{"formula": "Zn5Ge3O8", "sg": "Cm", "xc": "rev-vdW-DF2", "remark": "doubtful", "m_h* (harmonic average over directions) [m_0]": 6.497}
{"formula": "ZrHfN2", "sg": "P4/mmm", "xc": "PBE", "density of states within about 0.2 eV of the Fermi energy [states/eV per atom]": 0.312, "mean Fermi speed [10⁵ m/s]": 10.11}
{"formula": "ZnSnCSe", "sg": "I212121", "xc": "PET-OMAD-S (machine-learned potential)", "bulk elastic modulus [GPa]": 83}
{"formula": "HfSiO4", "sg": "Imm2", "measured": "HfSiO4 (I41/amd): volume = 10.73 Å³/atom (diffraction)", "xc": "r2SCAN", "average volume per atom [A^3/atom]": 23}